First-principles data

tolbachite (CuCl2) / MACE-MPA-0 (a learned potential that was trained on PBE), at its own relaxed structure and not DFT's / volume: 28.0 Å³/atom; vs experiment: volume 21.92 Å³/atom (diffraction)
orthorhombic CuFe2S3 / HSEsol / lattice constant a: 6.221 Å / lattice constant b: 11.063 Å / lattice constant c: 6.449 Å; vs experiment: a = 6.231, b = 11.117, c = 6.467 Å (single crystal, 293 K, single-crystal X-ray diffraction, on the paper's own axes)
orthoferrite TbFeO3 / r²SCANh (remark: 4f levels left out) / calculated least direct gap: 3.05 eV
1:2 ordered perovskite Ba3MgTa2O9 / HSEsol / formation energy: -3.22 eV/atom
Y3Fe5O12 (Ia-3d, #230) / r2SCAN meta-GGA / elastic constant C33: 267 GPa / elastic constant C44: 74.5 GPa / elastic constant C66: 74.5 GPa; vs experiment: C44 76.6 GPa (garnet, 298 K)
AuIn2 (Fm-3m) / MS2 / lattice constant a: 6.535 Å; vs experiment: a = 6.519 Å (CaF2 type)
TbMnO3 (Pnma, #62), lattice parameters and atomic positions from r2SCAN+D3 / HSE06 hybrid DFT (remark: on the structure from r²SCAN+D3, of the electrons alone, at long wavelengths) / refractive index: 2.22 / birefringence: 0.0929
graphite (C) (P63/mmc, #194) / PBE+D3 / lattice constant a: 2.465 Å / lattice constant c: 6.742 Å; vs experiment: a = 2.46, c = 6.67 Å (graphite)
Li2WO3(TeO3) (P21/c) / vdW-DF-cx / lattice constant a: 5.376 Å / lattice constant b: 12.907 Å / lattice constant c: 8.534 Å / cell angle β: 125.06 degrees
euclase (BeAlSiO4(OH)) / r²SCAN0 (remark: of the electrons alone, at long wavelengths) / refractive index: 1.62 / birefringence: 0.0194; vs experiment: refractive index 1.655 (euclase, single crystal, at 589 nm, single value), size of the birefringence 0.019 (euclase, single crystal, at 589 nm)
alpha-Co2SiO4 / PBE+D3 (remark: D3 may have made this false; in its own antiferromagnetic order) / net magnetic moment: 0.00 μB/atom
RbFeMo2O8 (P-3m1, #164) / DFT (PBE) / lattice constant a: 5.754 Å / lattice constant c: 7.791 Å; vs experiment: a = 5.69, c = 7.48 Å
Ba2GaSe4 (P21/c), on the r2SCAN+rVV10 structure / r²SCAN0 / calculated band gap: 2.77 eV; vs experiment: band gap 1.63 eV (UV/vis/NIR diffuse reflectance)
yttrium aluminum garnet (Y3Al5O12) / rev-vdW-DF2 / elastic constant C33: 315 GPa / elastic constant C44: 108 GPa / elastic constant C66: 108 GPa; vs experiment: C44 113.7 GPa (cubic, single crystal, 298 K)
α-CdSO4 (Pmn21) / BEEF-vdW / formation energy: -1.34 eV/atom; vs experiment: formation enthalpy -926.17 kJ/mol (298 K)
layered LiCoO2 (R-3m, #166) / r²SCANh / isotropic shear modulus: 108 GPa / isotropic Young's modulus: 268 GPa / isotropic Poisson's ratio: 0.237 / elastic constant C11: 423 GPa / elastic constant C12: 110 GPa / elastic constant C13: 67.2 GPa; vs experiment: shear modulus 80 GPa (pulse-echo ultrasound), Young's modulus 191 GPa (nanoindentation), Poisson's ratio 0.24 (pulse-echo ultrasound)